Simulation summary

PET-OMATPES (a learned potential that was trained on r²SCAN), at its own relaxed structure and not DFT's predicts that zinc-blende GaP (F-43m) has an average volume per atom of 20.2 Å³/atom. In the lab, GaP (F-43m) shows a volume of 20.24 Å³/atom (diffraction).
B3LYP predicts that B1 SrSe has an average volume per atom of 32.0 Å³/atom. Experiment gives it a volume of 30.23 Å³/atom (diffraction).
revPBE gives hcp Ho (P6$_3$/mmc) an average volume per atom of 32.4 Å³/atom. Experiment gives Ho (P63/mmc) a volume of 31.12 Å³/atom (diffraction).
HSE06 hybrid DFT predicts that monoclinic Cu$_2$SnS$_3$ has an average volume per atom of 20.4 Å³/atom. In experiments on Cu2SnS3 (Cc), the volume is 20.11 Å³/atom (diffraction).
r²SCAN+D4 gives C15 HfCo$_2$ an average volume per atom of 13.6 Å³/atom. In the lab, HfCo2 (Fd-3m) shows a volume of 13.68 Å³/atom (diffraction).
HSE06 hybrid DFT predicts that C15 HfMo$_2$ has an average volume per atom of 17.8 Å³/atom. Measurements on HfMo2 (Fd-3m) find a volume of 17.97 Å³/atom (diffraction).
PBE0 gives A15 Cr$_3$Ir an average volume per atom of 14.3 Å³/atom. Measurements on Cr3Ir (Pm-3n) find a volume of 12.85 Å³/atom (diffraction).
r2SCAN meta-GGA gives Ti$_2$AlC MAX phase an average volume per atom of 13.8 Å³/atom.
r²SCAN, at 300 K with vibrations predicts that ReB4 (P63/mmc) has an average volume per atom of 8.1 Å³/atom.
revPBE gives CaGeO$_3$ perovskite (Pnma) an average volume per atom of 11.0 Å³/atom. Experimentally, it has a volume of 10.32 Å³/atom (diffraction).
DFT (PBE) predicts that tellurantimony (Sb$_2$Te$_3$) has an average volume per atom of 35.7 Å³/atom. Experimentally, it has a volume of 31.24 Å³/atom (diffraction).
AM05 predicts that layered perovskite Sr$_2$RuO$_4$ (I4/mmm) has an average volume per atom of 13.4 Å³/atom. In experiments on Sr2RuO4 (I4/mmm), the volume is 13.56 Å³/atom (diffraction).
r²SCANh gives 1T-HfTe2 (P-3m1) an average volume per atom of 32.5 Å³/atom.
r²SCAN+D3 predicts that tetragonal KHF$_2$ has an average volume per atom of 13.0 Å³/atom. In experiments on it, the volume is 13.68 Å³/atom (diffraction).
DFT (PBE) predicts that NaBa4Sb3O12 (Im-3m) has an average volume per atom of 14.8 Å³/atom. In experiments on it, the volume is 14.18 Å³/atom (298 K, diffraction).
PBE+D3 predicts that Zr2Ag (I4/mmm) has an average volume per atom of 20.6 Å³/atom. When Zr2Ag (I4/mmm) is measured, the volume is 21.08 Å³/atom (diffraction).
HSE06 hybrid DFT gives orthorhombic PdGe an average volume per atom of 15.9 Å³/atom. As measured, it has a volume of 15.75 Å³/atom (diffraction).
revTPSS predicts that Ru2Ge3 (P-4c2) has an average volume per atom of 15.0 Å³/atom. Experiment gives it a volume of 14.76 Å³/atom (diffraction).
AM05 predicts that cubic CoSe$_2$ has an average volume per atom of 15.7 Å³/atom. Experimentally, CoSe2 (Pa-3) has a volume of 16.76 Å³/atom (diffraction).
PBE+D3 gives szomolnokite (FeSO$_4$·H$_2$O) (remark: D3 may have made this false) an average volume per atom of 10.2 Å³/atom. When it is measured, the volume is 10.12 Å³/atom (diffraction).
vdW-DF-cx gives YCd4O(BO3)3 (Cm) an average volume per atom of 11.8 Å³/atom. As measured, it has a volume of 11.94 Å³/atom (293 K, diffraction).
rVV10 gives Na2SiO3 (Cmc21) an average volume per atom of 13.0 Å³/atom. When Na2SiO3 (Cmc21) is measured, the volume is 12.58 Å³/atom (diffraction).
HSEsol predicts that chalcopyrite CuFeS$_2$ has an average volume per atom of 17.9 Å³/atom. As measured, CuFeS2 (I-42d) has a volume of 18.22 Å³/atom (diffraction).
r²SCAN-L predicts that B1 Ni3 (Pnma) has an average volume per atom of 9.4 Å³/atom. Measurements on it find a volume of 9.48 Å³/atom (293 K, diffraction).